Simulation summary

r²SCAN+U+rVV10 run on thortveitite-type chromium(II) pyrophosphate finished: largest atomic moment = 3.12 μB, magnetisation = 0.00 T, lead of parallel spins over the best other order = -7 meV per magnetic atom
r²SCAN+U run on triclinic Ni5Na3O10Br2 (P1) (remark: the magnetic order is undecided) finished: largest atomic moment = 0.93 μB, magnetisation = 0.00 T, lead of parallel spins over the best other order = 0.0 meV per magnetic atom
r²SCAN+U run on tetragonal Mn2F5 (P4/n) finished: largest atomic moment = 4.10 μB, magnetisation = 0.00 T, lead of parallel spins over the best other order = -23 meV per magnetic atom
r²SCAN+U run on tetragonal Co4SrK3O8 (P-4) finished: largest atomic moment = 2.74 μB, magnetisation = 0.05 T, lead of parallel spins over the best other order = -185 meV per magnetic atom
r²SCAN run on orthorhombic Gd2RbCl7 (Cmmm) finished: largest atomic moment = 6.95 μB, magnetisation = 0.00 T, lead of parallel spins over the best other order = -1 meV per magnetic atom
r²SCAN+rVV10 run on orthorhombic Al2FeMn5 (Amm2) finished: largest atomic moment = 3.57 μB, magnetisation = 0.48 T, size of the spin polarisation at Fermi level = 14 %, lead of parallel spins over the best other order = -12 meV per magnetic atom
r²SCAN run on monoclinic WP2O7 (P21/c) finished: largest atomic moment = 0.91 μB, magnetisation = 0.17 T, lead of parallel spins over the best other order = 0.0 meV per magnetic atom
r²SCAN run on rhombohedral MnCaLi3N3 (R-3) finished: largest atomic moment = 1.62 μB, magnetisation = 0.00 T, lead of parallel spins over the best other order = -93 meV per magnetic atom
r²SCAN run on orthorhombic GaLa2Ge2 (Amm2) finished: largest atomic moment = 0.16 μB, magnetisation = 0.04 T, size of the spin polarisation at Fermi level = 13 %, lead of parallel spins over the best other order = 20.8 meV per magnetic atom
r²SCAN+rVV10 run on tetragonal NiTc3Y2P4 (P-4m2) (remark: the magnetic order is undecided) finished: largest atomic moment = 0.32 μB, magnetisation = 0.00 T, size of the spin polarisation at Fermi level = 0.0 %, lead of parallel spins over the best other order = -1 meV per magnetic atom
r²SCAN+U run on monoclinic FeLu3Na2K2O8 (C2/m) finished: largest atomic moment = 4.04 μB, magnetisation = 0.00 T, lead of parallel spins over the best other order = -4 meV per magnetic atom
HSE06 run on tetragonal FeCsO2 (I-42d) finished: largest atomic moment = 3.71 μB, magnetisation = 0.00 T, lead of parallel spins over the best other order = -334 meV per magnetic atom [expt.: FeCsO2 (Pbca): ordered moment = 3.9 μB (for Fe, neutron powder diffraction)]